Simulation summary

DFT (r2SCAN) predicts that Fr2Ag2HfSe4 (C2) has a lattice constant a of 6.368 Å, a lattice constant b of 14.69 Å and a lattice constant c of 6.351 Å.

DFT (r2SCAN) gives Heusler Fe2SiTi a lattice constant a of 5.645 Å, a density of 6.930 g/cm³, a mean distance to the nearest neighbour of 2.444 Å and a mean distance from Fe to its 8 nearest neighbours of 2.444 Å. As measured, Fe2SiTi (Fm-3m) has a = 5.72 Å (film, X-ray diffraction).

DFT (r2SCAN) gives Al5InSb6 (Pm, monoclinic) a lattice constant a of 7.635 Å, a lattice constant b of 4.418 Å and a lattice constant c of 10.79 Å.

r2SCAN+D3(BJ) gives a Cr substitutional on Bi (Cr_Bi) (6-fold site) in laitakarite (Bi4Se3) (on 1 of 16 sublattice sites) a lattice constant a of 4.206 Å, a lattice constant c of 41.03 Å, a mean distance from the doped site to its 6 nearest neighbours of 2.677 Å and a change in volume per atom of -2.185 %.

DFT (r2SCAN) predicts that a N substitutional on Se (N_Se) in CuSc2Se (P21/m, monoclinic) (on 1 of 8 sublattice sites) has a lattice constant a of 3.681 Å, a lattice constant b of 3.811 Å, a lattice constant c of 10.74 Å, a mean distance from the doped site to its 6 nearest neighbours of 2.328 Å and a change in volume per atom of -2.878 %.

DFT (r2SCAN) gives a Sn substitutional on Si (Sn_Si) (site 1 of 2) in GeN4Si2 (P21/m, monoclinic) (on 1 of 8 sublattice sites) a lattice constant a of 7.815 Å, a lattice constant b of 3.009 Å, a lattice constant c of 7.824 Å, a mean distance from the doped site to its 4 nearest neighbours of 1.980 Å and a change in volume per atom of 4.062 %.

DFT (r2SCAN) predicts that Ga4Al3As7 (C2) has a lattice constant a of 12.69 Å, a lattice constant b of 5.670 Å and a lattice constant c of 8.969 Å.

DFT (r2SCAN) predicts that a Zr substitutional on Ti (Zr_Ti) in O9SnSr3Ti2 (P-3m1, trigonal) (on 1 of 4 sublattice sites) has a lattice constant a of 5.650 Å, a lattice constant c of 6.936 Å, a mean distance from the doped site to its 6 nearest neighbours of 2.057 Å and a change in volume per atom of 3.054 %.

DFT (r2SCAN) predicts that a Bi substitutional on Si (Bi_Si) in B20 nickel monosilicide (on 1 of 16 sublattice sites) has a lattice constant a of 4.599 Å, a mean distance from the doped site to its 7 nearest neighbours of 2.812 Å and a change in volume per atom of 7.509 %.

DFT-PBEsol predicts that MgZn3SeTe3 (Pmm2) has a lattice constant a of 4.287 Å, a lattice constant b of 8.516 Å, a lattice constant c of 6.057 Å, a density of 5.123 g/cm³, a mean distance to the nearest neighbour of 2.557 Å and a mean distance from Zn to its 4 nearest neighbours of 2.602 Å.

DFT (r2SCAN) predicts that a Pt substitutional on Fe (Pt_Fe) (site 1 of 2) in Fe3O4 (ferrosoferric oxide) (Amm2, orthorhombic) (on 1 of 18 sublattice sites) has a lattice constant a of 9.929 Å, a lattice constant b of 2.809 Å, a lattice constant c of 9.791 Å and a change in volume per atom of 1.512 %.

DFT (r2SCAN) gives a Sn substitutional on In (Sn_In) in Ag4Ga3InLa2 (P-4m2, tetragonal) (on 1 of 4 sublattice sites) a lattice constant a of 4.446 Å, a lattice constant c of 11.10 Å, a mean distance from the doped site to its 4 nearest neighbours of 2.737 Å and a change in volume per atom of -0.029 %.

DFT (r2SCAN) gives CoNiZr4 (I422, tetragonal) a lattice constant a of 6.384 Å, a lattice constant c of 5.370 Å, a density of 7.322 g/cm³, a mean distance to the nearest neighbour of 2.714 Å and a shortest distance between two atoms of 2.685 Å.

DFT (r2SCAN) predicts that Au3InSb (P3m1, trigonal) has a lattice constant a of 4.660 Å, a lattice constant c of 5.965 Å, a density of 12.25 g/cm³, a mean distance to the nearest neighbour of 2.761 Å and a mean distance from Sb to its 11 nearest neighbours of 3.195 Å.

DFT (r2SCAN) predicts that Co8MoNb3 (P3m1, trigonal) has a lattice constant a of 4.771 Å and a lattice constant c of 7.827 Å.

DFT (r2SCAN) predicts that BiCsSTe (R3m, rhombohedral) has a lattice constant a of 4.399 Å and a lattice constant c of 25.63 Å.

DFT (r2SCAN) gives Ge substituting for Al (6-fold site) in Cu2Al3 (P-3m1) (1 in 18) a lattice constant a of 4.111 Å, a lattice constant c of 5.007 Å, a mean distance from the doped site to its 6 nearest neighbours of 2.528 Å and a change in volume per atom of 0.827 %.

DFT (r2SCAN) predicts that AsInS2Se2 (C2, monoclinic) has a lattice constant a of 8.392 Å, a lattice constant b of 9.552 Å, a lattice constant c of 5.861 Å, a density of 4.037 g/cm³, a mean distance to the nearest neighbour of 2.285 Å and a mean distance from As to its 4 nearest neighbours of 2.255 Å.

DFT (r2SCAN) gives Mg4RhPd2Ag (R-3m) a lattice constant a of 4.478 Å and a lattice constant c of 21.95 Å.

DFT (r2SCAN) gives Te substituting for Se in zinc-blende ZnSe (F-43m) (1 in 16) a lattice constant a of 5.694 Å, a mean distance from the doped site to its 4 nearest neighbours of 2.597 Å and a change in volume per atom of 1.505 %.

DFT-PBEsol predicts that Fe5Sn3 (Cmmm, orthorhombic) has a lattice constant a of 6.172 Å, a lattice constant b of 8.530 Å, a lattice constant c of 4.311 Å, a density of 9.296 g/cm³, a mean distance to the nearest neighbour of 2.579 Å and a mean distance from Sn to its 12 nearest neighbours of 2.770 Å.

DFT (r2SCAN) gives an Al substitutional on Pt (Al_Pt) (next to 1 Au, 10 Pt and 1 Sn) in AuPt4Sn (P21/m, monoclinic) (on 1 of 16 sublattice sites) a lattice constant a of 4.827 Å, a lattice constant b of 5.831 Å, a lattice constant c of 6.973 Å, a mean distance from the doped site to its 12 nearest neighbours of 2.803 Å and a change in volume per atom of -0.158 %.

hybrid DFT (HSE06) predicts that KNa2YCl6 (R3) has a lattice constant a of 7.153 Å, a lattice constant c of 19.51 Å, a density of 2.228 g/cm³, a mean distance to the nearest neighbour of 2.718 Å and a mean distance from Cl to its 4 nearest neighbours of 2.880 Å.

hybrid DFT (HSE06) predicts that CaZrV2O8 (I-4m2) has a lattice constant a of 7.008 Å, a lattice constant c of 6.117 Å, a density of 3.993 g/cm³, a mean distance to the nearest neighbour of 1.787 Å and a shortest distance between two atoms of 1.692 Å.